When rocksalt hafnium carbide (Fm$\bar{3}$m, no. 225) is calculated with SCAN, the theoretical electronic band gap is 0.00 eV.
When RhSbS (Pmn2$_{1}$, no. 31) is calculated with DFT (r2SCAN) (remark: doubtful: the gap is so narrow that the bands may be crossed or inverted), the theoretical electronic band gap is 0.09 eV.
We ran M06-SX on ordered Sn$_{0.5}$Si$_{6.5}$Pb (P$\bar{4}$2m, no. 111) (+2.4% biaxial strain in the (001) plane) and found that its theoretical electronic band gap is 0.30 eV.
We ran DFT (r2SCAN) on In$_{2}$Ca$_{2}$SrAs$_{4}$ (P1, no. 1) (P1 order) and found that its theoretical electronic band gap is 0.57 eV.
When ScCuS2 (R-3m) is calculated with DFT (LDA), the theoretical electronic band gap is 0.87 eV. Experiment gives ScCuS2 (P3m1) a band gap of 1.8 eV (optical absorption).
When C$_{16}$H$_{6}$S$_{6}$ (C2/c, no. 15) is calculated with HSE06+D3(BJ), the theoretical electronic band gap is 2.18 eV.
We ran HSEsol on LuMg$_{4}$La$_{3}$ (P4/mmm, no. 123) and found that its theoretical electronic band gap is 0.00 eV.
When SbAsSe (P4/nmm, no. 129) is calculated with hybrid DFT (HSE06), the theoretical electronic band gap is 0.00 eV.
We ran DFT (r2SCAN) on manganese germanium nitride (R$\bar{3}$m, no. 166) (remark: not the ground state) and found that its theoretical electronic band gap is 0.00 eV. Measurements on MnGeN2 (Pna21) find a band gap of 2.5 eV (powder, diffuse reflectance).
We ran DFT-PBEsol on K2Li2SrP2 (R-3m) (-2% biaxial strain in the (0001) plane) and found that its theoretical electronic band gap is 0.00 eV.
When Ba2Mg3Sb2O2 (I4/mmm) (on the lattice of Ba2Mn3Sb2O2) is calculated with hybrid DFT (HSE06), the theoretical electronic band gap is 1.15 eV.
When carbon tetraiodide (Fdd2, no. 43) is calculated with HSE06+D3, the theoretical electronic band gap is 2.37 eV.
When acetonitrile (P2$_{1}$/c, no. 14) (at 6 GPa) is calculated with rVV10, the theoretical electronic band gap is 5.63 eV.
When AgCuSb$_{2}$O$_{4}$ (Pmn2$_{1}$, no. 31) is calculated with mTASK, the theoretical electronic band gap is 0.35 eV.
We ran GW (G0W0 from PBE) on InTe$_{2}$ (P$\bar{3}$m1, no. 164) and found that its theoretical electronic band gap is 0.00 eV.
We ran HISS on red lead (Pbam, no. 55) (at 9 GPa) and found that its theoretical electronic band gap is 1.95 eV. Measurements on Pb3O4 (red lead, P42/mbc) at ambient pressure find a band gap of 2.25 eV.
When Co3Ge2Te2 (R-3m) is calculated with DFT-PBEsol, the theoretical electronic band gap is 0.00 eV.
When SnHgAgLiS$_{3}$Te (P1, no. 1) is calculated with TPSSh, the theoretical electronic band gap is 1.15 eV.
We ran hybrid DFT (HSE06) on ordered Mg$_{0.125}$Hg$_{0.875}$S$_{0.5}$Se$_{0.5}$ (P3m1, no. 156) and found that its theoretical electronic band gap is 0.23 eV.
When I$_{2}$Br (C2, no. 5) is calculated with DD-r2SCANH (remark: doubtful: differences from other cells or methods may come from unequal k-meshes, smearings or other settings), the theoretical electronic band gap is 2.17 eV.
We ran hybrid DFT (HSE06) on ordered In$_{0.5}$Ga$_{0.5}$P (P3m1, no. 156) and found that its theoretical electronic band gap is 1.34 eV. In experiments on In0.5Ga0.5P (phase not stated), the band gap is 1.86 eV (lattice-matched to GaAs; varies with ordering).
We ran hybrid DFT (HSE06) on K2NaAg3C6 (C2/m) and found that its theoretical electronic band gap is 3.10 eV.
We ran HSEsol on ordered Cs$_{0.5}$Li$_{0.5}$Ag$_{2}$Bi (P3m1, no. 156) and found that its theoretical electronic band gap is 0.00 eV.
We ran GW (G0W0 from r2SCAN) on BiInCs$_{2}$I$_{6}$ (Fm$\bar{3}$m, no. 225) (-3% biaxial strain in the (111) plane) and found that its theoretical electronic band gap is 1.30 eV.